We ran HSE12s on trigonal GeSi₁₀C (P3m1, no. 156) (biaxial ε∥ = -3%, (0001) plane) and found that its V/N is 17.7 A^3/atom.
When hexagonal Zr₄GaSnC₂ (P-6m2, no. 187) is calculated with HSE06, the V/N is 17.4 A^3/atom.
When tetragonal Ga₅N₂As₃ (I-4m2, no. 119) is calculated with optB88-vdW, the V/N is 18.4 A^3/atom.
We ran rVV10 on trigonal ordered ZrS₀.₅SeTe₀.₅ (P3m1, no. 156) and found that its V/N is 26.9 A^3/atom.
When Ta3Ru2In3 (P-62m) is calculated with GGA-PBEsol, the V/N is 17.8 A^3/atom.
We ran GGA-PBEsol on Ba2Au3Ga (Pmm2) and found that its V/N is 27.0 A^3/atom.
We ran r²SCAN on monoclinic Na₂Hf₂O₅ (C2/m, no. 12) (under uniaxial strain of +0.75% in the [100] direction) and found that its V/N is 16.5 A^3/atom.
When B-type Sc₂O₃ (C2/m, no. 12) (under uniaxial strain of +0.75% in the [001] direction) is calculated with GGA-PBEsol, the V/N is 10.9 A^3/atom. Experiment gives unstrained Sc2O3 (Ia-3) a volume of 11.80 Å³/atom (diffraction).
When trigonal AlNH₂ (P3m1, no. 156) is calculated with rev-vdW-DF2, the V/N is 9.8 A^3/atom.
We ran LDA on rhombohedral ordered GaP₀.₂Sb₀.₈ (R3m, no. 160) and found that its V/N is 26.1 A^3/atom.
When TiNb4 (R-3m) is calculated with r2SCAN+SOC, the V/N is 17.8 A^3/atom.
We ran LDA on tetragonal La₃ZnGa₂ (P4/mmm, no. 123) and found that its V/N is 25.1 A^3/atom.
We ran r²SCAN on tetragonal CuGa₂AsS₂ (I-4m2, no. 119) (under uniaxial strain of -1% in the [100] direction) and found that its V/N is 19.9 A^3/atom.
When triclinic WOI₄ (P-1, no. 2) is calculated with rVV10, the V/N is 31.4 A^3/atom.
When rhombohedral Sc₃In₂Al₂N₇ (R-3m, no. 166) (biaxial ε∥ = +2%, (0001) plane) is calculated with PBE0, the V/N is 11.1 A^3/atom.
When cubic TaRh₂Al (Fm-3m, no. 225) is calculated with WC, the V/N is 14.9 A^3/atom.